HSE06@PBE gives WSeTe (space group P63mc) (+1% uniaxial strain along [11-20]) a calculated smallest direct gap of 1.875 eV. HSE06@PBE predicts that monoclinic CdPbTe2 (space group Cm, no. 8) has a calculated smallest direct gap of 1.646 eV. PW91 gives Mg3Cd4HgS8 (space group Pm) a calculated smallest direct gap of 1.404 eV. rVV10 gives K2NiF4-type O4Sr2Zr (at 8 GPa) a calculated smallest direct gap of 3.382 eV. HSE06@PBE predicts that monoclinic F2H4N2Sn (space group C2/m, no. 12) (+2.25% shear strain between [001] and [010]) has a calculated smallest direct gap of 4.678 eV. PBE0@PBE predicts that hexagonal ordered InSe0.5S0.5 (space group P-6m2, no. 187) (-1.5% biaxial strain in the (0001) plane) has a calculated smallest direct gap of 2.143 eV. GW (G0W0 from PBE) predicts that trigonal AgAsClIn (space group P3m1, no. 156) has a calculated smallest direct gap of 0.868 eV. HSE06@PBE gives cubic Ir2MgO4 (space group Fd-3m, no. 227) a calculated smallest direct gap of 2.749 eV. HSE06@PBE gives YGa4BN6 (space group P3m1) a calculated smallest direct gap of 2.876 eV. GFN1-xTB (tight binding) predicts that orthorhombic B2NP (space group Cmm2, no. 35) (at 1 GPa) has a calculated smallest direct gap of 1.141 eV. GW (G0W0 from PBE) predicts that tetragonal GaIn2N3 (space group I4/mmm, no. 139) has a calculated smallest direct gap of 1.487 eV. r2SCAN gives tetragonal BiO2TeY (space group I4mm, no. 107) a calculated smallest direct gap of 1.808 eV. vdW-DF-cx gives rhombohedral ordered Na0.5Li0.5Ta0.5Nb0.5O3 (space group R3, no. 146) (+0.75% biaxial strain in the (0001) plane) a calculated smallest direct gap of 3.018 eV. GW (G0W0 from PBE) gives InGaS2 (space group P-6m2) a calculated smallest direct gap of 1.939 eV. HSE06@PBE predicts that trigonal AlAsO4 (aluminium arsenate) (space group P3121, no. 152) has a calculated smallest direct gap of 5.874 eV. In the lab, unstrained TiO2 (anatase, I41/amd) shows a smallest direct gap of 3.98 eV (experiment quoted from earlier work). HSE06 gives tetragonal TiO2 (titania) (space group P42/nmc, no. 137) (on the lattice of HfO2) a calculated smallest direct gap of 3.607 eV. PBEsol predicts that MgZnF4 (space group Cmmm) has a calculated smallest direct gap of 4.770 eV. PBEsol predicts that GeSiO4 (space group I41md) has a calculated smallest direct gap of 3.007 eV. HSE06@PBE predicts that monoclinic rubidium tantalate (space group C2/m, no. 12) (+2.4% uniaxial strain along [010]) has a calculated smallest direct gap of 5.401 eV. When unstrained RuSi (P213) is measured, the band gap is 0.26 eV (electrical transport). PBE0 predicts that B20 ruthenium monosilicide (+1.5% biaxial strain in the (001) plane) (remark: doubtful: the step to a band edge, which was taken from another method's bands, may not hold here) has a calculated smallest direct gap of 1.398 eV. PBE gives orthorhombic Al2N4ScY (space group Pmm2, no. 25) (-4.5% uniaxial strain along [100], other dimensions held) a calculated smallest direct gap of 0.753 eV. LDA gives MgGaAlSe4 (space group I-4) a calculated smallest direct gap of 2.135 eV. GLLB-SC gives monoclinic ordered GeS0.25Se0.5Te0.25 (space group Pm, no. 6) (+4.5% uniaxial strain along [010]) a calculated smallest direct gap of 0.987 eV. PBE+U predicts that tetragonal ordered Sr0.5Ca0.5TiO3 (space group P4mm, no. 99) (remark: doubtful) has a calculated smallest direct gap of 2.449 eV.